DFT results

Task: estimate the r²SCAN+rVV10 result for TiP (space group P63/mmc, hexagonal).
Answer: volume 15.7 Å³ per atom

Task: estimate the r²SCANh result for Y2O2(O2) (space group P21/c, monoclinic).
Answer: volume 12.1 Å³ per atom

Q: What does r²SCAN+U give for Mn2SiTeF6 (space group Fdd2)?
A: The volume is 17.1 Å³ per atom.

Q: What does r²SCAN+U give for Sr2TiF6 (space group Cmcm, orthorhombic)?
A: The volume is 14.5 Å³ per atom.

Task: estimate the r²SCAN+rVV10 result for Bi2PtO6 (space group P321, trigonal).
Answer: volume 13.5 Å³ per atom

Q: What does r²SCAN+rVV10 give for MgSb2Te4 (space group P-3m1, trigonal)?
A: The volume is 34.4 Å³ per atom.

Task: estimate the r²SCAN+rVV10 result for PtSnS2 (space group Pc, monoclinic).
Answer: volume 21.3 Å³ per atom

Q: What does r2SCAN give for ScW7 (space group Im-3m, cubic)?
A: The volume is 16.2 Å³ per atom.

Task: estimate the r2SCAN result for Zr3Ta3OsSi2 (space group P-62m, hexagonal).
Answer: volume 18.3 Å³ per atom

Task: estimate the r2SCAN result for Cr2ZnGe (space group P4/mmm, tetragonal).
Answer: volume 14.8 Å³ per atom

Q: What does r2SCAN give for Al2ZrO5 (space group C2/c, monoclinic)?
A: The volume is 10.2 Å³ per atom.

Task: estimate the r2SCAN result for RbN2 (space group Immm, orthorhombic).
Answer: volume 23.1 Å³ per atom

Task: estimate the r2SCAN result for ordered NaCd0.5Zn0.5Br2 (space group I-42m, tetragonal).
Answer: volume 34.0 Å³ per atom

Task: estimate the r2SCAN result for Mn2Pt2Al (space group I4/mmm, tetragonal).
Answer: volume 14.7 Å³ per atom

Task: estimate the r2SCAN result for LaCuZrN2 (space group P-1, triclinic).
Answer: volume 15.2 Å³ per atom

Experiment gives Rb2MnCl4 (I4/mmm) a volume of 29.40 Å³/atom (diffraction).
Task: estimate the r²SCAN+U+rVV10 result for Rb2MnCl4 (space group I4/mmm, tetragonal).
Answer: volume 28.9 Å³ per atom